We ran TM on a K₂CaSn₂S₄(100) slab (C2/m) (19.5 Å film) and found that its EA is 2.87 eV. We ran DFT (PBEsol) on LaYRh₂Ge₄ (C2/m) and found that its density of electronic states g(E) within roughly 0.4 eV on either side of the Fermi level is 0.434 states/eV per atom. We ran r2SCAN meta-GGA on a neutral La vacancy (next to 6 Se) in La4SSe5 (Immm) (30-atom cell, from the pure elements) and found that its formation enthalpy is 9.36 eV. We ran EAM (force field) on TiCu4Al (Cmmm) and found that its volume is 13.9 Å3/atom. When a neutral vacancy on the Se sublattice (V_Se) (next to 2 Sb and 1 Sc) in a sheet of ScSbSe₂Te (30-atom cell) is calculated with HSEsol, the theoretical largest spacing between adjacent energy levels near the Fermi level is 0.446 eV and the theoretical electronic gap between occupied and empty levels is 0.446 eV. When Y₃Zn₂Si₄ (C2/m) is calculated with PET-OMat-S (machine-learned potential), the shear modulus (VRH average) is 65.19 GPa, the E_VRH is 157.8 GPa, the Poisson's ratio νH in the Hill approximation is 0.210, the polycrystalline longitudinal sound velocity is 6.028 km s⁻¹, the aggregate shear-wave velocity VS is 3.653 km s⁻¹ and the θD^el is 448.4 K. We ran DD-RSH-CAM on Ba₂ZrMnO₆ (Fm3̄m) (remark: not the ground state) and found that its theoretical bandgap is 3.34 eV. We ran r2SCAN meta-GGA on a neutral Zr vacancy in ZrAuZn4 (P6/mmm) (36-atom cell) and found that its density of electronic states g(E) within roughly 0.4 eV on either side of the Fermi level is 0.366 states/eV per atom. When a neutral Ti vacancy in Mg2ZrTiN4 (P2/m) (48-atom cell, from the pure elements) is calculated with DFT-LDA (remark: doubtful: it includes the strain energy of another functional's geometry), the formation enthalpy is 10.56 eV. We ran r2SCAN+D3(BJ) on a sheet of ordered ZrSe₀.₅Te₁.₅ (P3̄m1) (1 layer) and found that its ΔHf is -1.08 eV per atom. We ran optB88-vdW on IrNi₅ (Amm2) and found that its total magnetic moment per atom is 0.60 μB/atom. We ran MS-PBEl on YLuSc₂In₂O (Cmcm) (remark: doubtful: it includes the strain energy of another functional's geometry) and found that its ΔHf is -1.21 eV per atom. When GaAl₃InBP₆ (Cm) is calculated with DFT (PBEsol), the ΔHf is -0.31 eV per atom. When FeCoPd₄Ni₅ (Cm) is calculated with r2SCAN+rVV10, the total magnetic moment per atom is 0.92 μB/atom. When CoPd₂Ge₅Sb₃ (P1) is calculated with DFT (PBEsol), the density of electronic states g(E) within roughly 0.4 eV on either side of the Fermi level is 0.396 states/eV per atom. When Sb incorporated on the Al sublattice (Sb_Al) in fluorite-type platinum dialuminide (Fm3̄m) (1 in 16) is calculated with HSE06 hybrid DFT, the density of electronic states g(E) within roughly 0.4 eV on either side of the Fermi level is 0.336 states/eV per atom. We ran HSE06 hybrid DFT on a SrMgPd₂Ga(100) slab (I4̄m2) (6.3 Å film) and found that its density of electronic states g(E) within roughly 0.2 eV on either side of the Fermi level is 0.441 states/eV per atom. We ran DFT-LDA on O substituting for N (site 2 of 3) in In6N3PAs2 (Cm) (1 in 9) (remark: doubtful: it includes the strain energy of another functional's geometry) and found that its substitution energy is -2.46 eV. When La2AuAl6Ge4 (R-3m) is calculated with GAM (remark: doubtful: it includes the strain energy of another functional's geometry), the ΔHf is 0.16 eV per atom. When PbBiPO₅ (P1̄) is calculated with r2SCAN meta-GGA, the ΔHf is -1.93 eV per atom. When a MgY₃Ir₂RhZn₂(010) slab (Amm2) (6.2 Å film) is calculated with HSE06 hybrid DFT (remark: doubtful: it includes the strain energy of another functional's geometry), the specific surface energy is 1.50 J/m². We ran HSE06 hybrid DFT on K₂S₂O₅ (P2₁/m) and found that its unit-cell parameter a is 6.995 Å, its b is 6.194 Å, its unit-cell parameter c is 7.719 Å, its density ρ is 2.248 g/cc, its nearest-neighbor distance averaged over all atoms is 1.764 Å and its interaxial angle β in the conventional cell is 100.9 °. When it is measured, a = 6.921, b = 6.16, c = 7.537 Å (single crystal, 298 K, single-crystal X-ray diffraction, on the paper's own axes) and the density is 2.3 g/cm³ (298 K). When MgV3O4F4 (Pm) is calculated with r2SCAN0 (remark: doubtful), the theoretical largest spacing between adjacent energy levels near the Fermi level is 1.805 eV and the theoretical electronic gap between occupied and empty levels is 1.805 eV. We ran vdW-DF3-opt1 on a L21 ScPt₂In(110) slab (11.5 Å film) and found that its WF is 4.36 eV. When Pb substituting for Cu in MgCu2GeTe4 (I-42m) (1 in 10) is calculated with TM (remark: doubtful: it includes the strain energy of another functional's geometry), the substitution energy is 0.86 eV. When spinel magnesium gallium oxide (Fd3̄m) is calculated with HSE06 hybrid DFT, the bulk modulus B0 is 189 GPa. In experiments on it, the bulk modulus is 192 GPa (spinel, derived from measured elastic constants). When a sheet of TaMoS4 (Pmma) (3 layers) is calculated with HISS+SOC, the density of electronic states g(E) within roughly 0.2 eV on either side of the Fermi level is 0.259 states/eV per atom. We ran rVV10 on Sb incorporated on the Te sublattice (Sb_Te) in HfTaSe₃Te (P3m1) (1 in 4) (remark: doubtful) and found that its substitution energy is 0.78 eV. We ran DFT (PBEsol) on a Pt₂PdIn₄(101̄1) slab (R3̄m) (10.8 Å film) and found that its theoretical bandgap is 0.00 eV. When an AgCu₄Zn₅(110) slab (P4/mmm) (8.1 Å film) is calculated with HSE06 hybrid DFT, the WF is 4.42 eV. When a V₂AgO₆(100) slab (P1̄) (6.9 Å film) is calculated with HSE06 hybrid DFT (remark: doubtful), the largest on-site spin moment is 0.531 μB. We ran r2SCAN meta-GGA on Mo incorporated on the vanadium sublattice (Mo_V) (site 2 of 2) in C14 ZrV₂ (1 in 24) and found that its density of electronic states g(E) within roughly 0.4 eV on either side of the Fermi level is 1.567 states/eV per atom.